Simulation summary

MgRuSb (F$\bar{4}$3m, cubic) by r2SCAN+rVV10 -> calculated band gap E$_{g}$ 0.00 eV
Li$_{2}$WF$_{6}$ (P4$_{2}$/mnm, tetragonal) by r2SCAN+U -> calculated band gap E$_{g}$ 2.20 eV
FeCo$_{4}$Al$_{3}$ (P4/mmm, tetragonal) by r2SCAN -> calculated band gap E$_{g}$ 0.00 eV
Mo$_{3}$N$_{2}$ (C2/m, monoclinic) by HSE06 -> calculated band gap E$_{g}$ 0.00 eV
Y8VNi7Bi8 (F-43m) by r2SCAN -> calculated band gap E$_{g}$ 0.15 eV
Ca$_{7}$Au$_{3}$ (Pbca, orthorhombic) by r2SCAN -> calculated band gap E$_{g}$ 0.00 eV
rock salt PbSe (Fm$\bar{3}$m, cubic), no spin by r2SCAN+rVV10 -> calculated band gap E$_{g}$ 0.56 eV; vs expt.: PbSe (halite, Fm-3m): band gap 0.27 eV
CdGa4Sb4Se (Imm2) by HSE06 -> calculated band gap E$_{g}$ 0.73 eV
Cu$_{8}$Ga$_{7}$BO$_{16}$ (P1, triclinic) by HSE06 -> calculated band gap E$_{g}$ 1.57 eV
Mg2Si (Fm-3m) by GW (G0W0@r2SCAN) -> calculated band gap E$_{g}$ 0.77 eV; vs expt.: band gap 0.78 eV (antifluorite, indirect, extrapolated to 0 K, electrical measurements)
MnZr$_{2}$N$_{3}$ (Immm, orthorhombic) by r2SCAN -> calculated band gap E$_{g}$ 0.00 eV
Ba$_{4}$Ge$_{2}$O (P2$_{1}$/m, monoclinic) by HSE06 -> calculated band gap E$_{g}$ 0.00 eV
As2O5 (P212121) by DD-r2SCANH with spin-orbit coupling -> calculated band gap E$_{g}$ 5.37 eV
orthorhombic perovskite CaZrS$_{3}$ by r2SCANh -> calculated band gap E$_{g}$ 2.09 eV
Pb$_{15}$SnO$_{16}$ (Cm, monoclinic) by HSE06+D3 -> calculated band gap E$_{g}$ 2.50 eV
Hf4ON (P2/m) by r2SCAN+rVV10 -> calculated band gap E$_{g}$ 0.00 eV
Ba$_{2}$GeAs$_{2}$ (P2$_{1}$/c, monoclinic) by HSE06 -> calculated band gap E$_{g}$ 0.92 eV
Sr3Ga2O6 (I4/mmm) by HSEsol -> calculated band gap E$_{g}$ 2.92 eV
CdAsP (Pna2$_{1}$, orthorhombic) by r2SCANh -> calculated band gap E$_{g}$ 1.90 eV
Sc$_{2}$TeO$_{6}$ (P321, trigonal) by G0W0 with spin-orbit coupling -> calculated band gap E$_{g}$ 5.74 eV
Te$_{4}$O$_{9}$ (R$\bar{3}$, rhombohedral) by HSE06+D3 -> calculated band gap E$_{g}$ 3.72 eV
Mg$_{2}$TiO$_{4}$ (P4$_{3}$22, tetragonal) by HSE06 -> calculated band gap E$_{g}$ 5.23 eV
BaZnO$_{2}$ (P3$_{1}$21, trigonal) by HSE06 -> calculated band gap E$_{g}$ 3.93 eV
Mg$_{3}$TeO$_{6}$ (R$\bar{3}$, rhombohedral) by r2SCAN+rVV10 -> calculated band gap E$_{g}$ 4.05 eV
Sc$_{2}$Si$_{2}$O$_{7}$ (P2$_{1}$/c, monoclinic) by r2SCAN -> calculated band gap E$_{g}$ 5.27 eV
SiP (P63/mmc) by HSE06 -> calculated band gap E$_{g}$ 0.92 eV; vs expt.: SiP (Cmc21): band gap 1.71 eV
ordered Ba$_{0.75}$Sr$_{0.1875}$Ca$_{0.0625}$TiO$_{3}$ (I4mm, tetragonal) by r2SCANh -> calculated band gap E$_{g}$ 3.11 eV
O3-type NaCrS$_{2}$ by HSE06 -> calculated band gap E$_{g}$ 2.35 eV
α-quartz GeO$_{2}$ by DD-r2SCANH with spin-orbit coupling -> calculated band gap E$_{g}$ 7.51 eV; vs expt.: band gap 6.6 eV (hexagonal, quartz type)
α-AlAsO$_{4}$ by HSE06 -> calculated band gap E$_{g}$ 6.32 eV
GaB$_{31}$N$_{32}$ (Imm2, orthorhombic) by HSE06+D3 -> calculated band gap E$_{g}$ 5.64 eV
BiTa3O9 (P21/m) by HSE06 -> calculated band gap E$_{g}$ 4.28 eV